Computed values

M06-HF gives a neutral Se-on-Te antisite defect (site 1 of 3) in Cd$_{3}$SeTe$_{2}$ (P2) (24-site supercell) a calculated largest gap near E$_{F}$ of 6.080 eV and a calculated energy gap between occupied and unoccupied states of 6.080 eV.
DFT-PBEsol predicts that Y$_{2}$MgTe$_{4}$ (C2/m) has a lowest q = 0 optical phonon frequency ν$_{opt}$ (minus sign if imaginary) of 61.49 cm^-1.
DFT (r2SCAN) predicts that PtRhLa$_{2}$P$_{2}$ (P-6m2) has a mean atomic volume of 20.9 Å^3/atom.
DFT (r2SCAN) gives a neutral In monovacancy in InSc$_{2}$YN$_{4}$ (Cmmm) (32-site supercell) a calculated largest gap near E$_{F}$ of 0.661 eV and a calculated energy gap between occupied and unoccupied states of 0.000 eV.
HISS+SOC predicts that the (100) Cd$_{2}$Cu$_{2}$Ba$_{2}$S$_{5}$ surface (C2/m) (13.2-Å-thick slab) has a calculated direct band gap of 2.660 eV. Experiment gives bulk Cd2Cu2Ba2S5 (C2/m) a band gap of 2.21 eV (UV-vis diffuse reflectance).
DFT (LDA) predicts that Au$_{3}$SrBa (Amm2) has an average DOS within approximately ±0.4 eV of the Fermi level of 0.428 states/eV per atom.
DFT-PBEsol predicts that a neutral Au monovacancy in AuRhFe$_{2}$ (P4/mmm) (32-site supercell) has an average nearest-neighbor outward relaxation at the defect site of -0.069 Å and a maximum atomic displacement in the host lattice of 0.069 Å.
HISS gives the (100) ZrYAs surface (I4/mmm) (6.1-Å-thick slab) (remark: doubtful: it includes the strain energy of another functional's geometry) a surface energy of 1.48 J/m^2.
DFT-PBEsol predicts that a neutral Bi monovacancy in Bi$_{2}$ScS$_{4}$Br (C2/m) (48-site supercell) (remark: doubtful: it relaxed to a cell whose proportions differ from the given one's by over 8%) has a net spin magnetization integrated over the cell of 0.149 Bohr magnetons and a highest spin magnetic moment among all atomic sites of 0.036 Bohr magnetons.
r2SCAN+rVV10 predicts that the (11-20) Ca$_{2}$NH surface (R-3m) (10.6-Å-thick slab) has a surface energy of 1.39 J/m^2.
DFT (r2SCAN) predicts that the (100) ZnPt$_{2}$SrGe surface (I-4m2) (4.3-Å-thick slab) (remark: doubtful) has a work function of 3.49 eV.
PBEsol+DMFT predicts that Heusler Co$_{2}$MnSi has a largest persistent d-electron local moment in the paramagnet of 3.275 Bohr magnetons and a maximum instantaneous local moment of a d shell of 3.480 Bohr magnetons.